Crystal	Symmetry	Case	expt.	Theory	Remark	Result
monoclinic LiCoF4	P21/c	(010) face, 9.6 Å slab	-	DFT (PBE)	not the ground state	electron affinity χ 7.7 eV
monoclinic NiAu3	C2/m	-	-	r2SCAN meta-GGA	-	mean atomic volume 16 A^3/atom
fluorite CdF2	Fm-3m	(111) surface, 12.5 Å film	bulk CdF2 (Fm-3m): smallest direct gap = 8.4 eV	revTPSS	-	computed lowest direct band-gap energy E_dir 3.627 eV
tetragonal Co2NiSi6	I4/mmm	(100) face, 3.8 Å slab	-	DFT (PBE)	doubtful: it includes the strain energy of another functional's geometry	surface energy σ 1.5 J/m2
orthorhombic tridymite (SiO2)	C2221	(110) face, 13.0 Å slab	SiO2 (amorphous): ionisation energy = 9.4 eV	HSE06@PBE	-	VBM depth below vacuum 8.3 eV
orthorhombic MnFePdNi	Pmm2	(110) face, 4.3 Å slab	-	DFT (PBEsol)	-	surface energy σ 1.9 J/m2
monoclinic TiSiN2O	Cc	(010) face, 5.8 Å slab	-	MACE-MPA-0 (machine-learned potential)	-	surface energy σ 1.3 J/m2
TiNbSi4	F222	(110) surface, 4.2 Å film	-	DFT (PBE)	-	vacuum work function 4.1 eV
hexagonal NbSe2	P63/mmc	-	a = 3.44, c = 25.24 Å (4H, phase reported at Nb excess x 0.05-0.17)	PBE+D3(BJ)	-	lattice parameter along the a axis 3.422 Å; c 24.29 Å
monoclinic Sc2Ga2SiO8	C2/m	neutral missing oxygen atom (next to 3 Ga and 1 Sc), 39 atoms per supercell	-	DFT (PBEsol)	-	computed widest band gap in the vicinity of the Fermi level 2.561 eV; computed HOMO-LUMO energy gap ΔE_HL 2.561 eV
monoclinic InGaS3	Cm	(010) face, 5.7 Å slab	-	DFT (PBE)	-	VBM depth below vacuum 6.0 eV
cubic Laves phase ScNi2	-	lutetium on the scandium site, on 1 of 8 sublattice sites	-	optB88-vdW	doubtful: it includes the strain energy of another functional's geometry	substitution energy E_sub 0.1 eV
monoclinic ordered Ge0.5Si3.5C	Cm	-	-	DFT (PBE)	-	mean atomic volume 16 A^3/atom
trigonal Hf3SSe5	P3m1	neutral missing selenium atom (site 4 of 5), 36-atom supercell, referenced to the pure elements	-	r²SCAN+D3(BJ)	-	defect formation enthalpy ΔH_f 4.2 eV
monoclinic Ge2ScSbTe5	Cm	(010) face, 5.9 Å slab	-	DFT (PBEsol)	-	VBM depth below vacuum 4.7 eV
monoclinic GeHf5N8	Pm	carbon on the nitrogen site (site 4 of 8), dopant: C, 6.25%	-	DFT (PBEsol)	-	lattice parameter along the a axis 8.034 Å; lattice parameter b 3.490 Å; c 8.451 Å; mean distance between the dopant and its 3 nearest neighbours 2.108 Å; relative change in volume per atom 1.111 %